PBE0 run on akermanite dicalcium magnesium disilicate finished: unit cell dimension a = 7.833 Å, c = 5.002 Å [expt.: a = 7.835, c = 5.009 Å (300 K, diffraction)]
DFT (PBEsol) run on α-quartz germania finished: unit cell dimension a = 4.990 Å, c = 5.692 Å [expt.: a = 4.986, c = 5.647 Å (hexagonal)]
BLYP run on ThMn12-type titanium beryllide finished: formation enthalpy = -0.14 eV atom⁻¹
BLYP run on orpiment (arsenic(III) sulfide) finished: unit cell dimension a = 5.085 Å, cell parameter along the b axis = 17.922 Å, c = 12.521 Å, β angle = 113.97 degrees [expt.: a = 4.22, b = 9.57, c = 11.46 Å (monoclinic layered orpiment, powder XRD, on the paper's own axes)]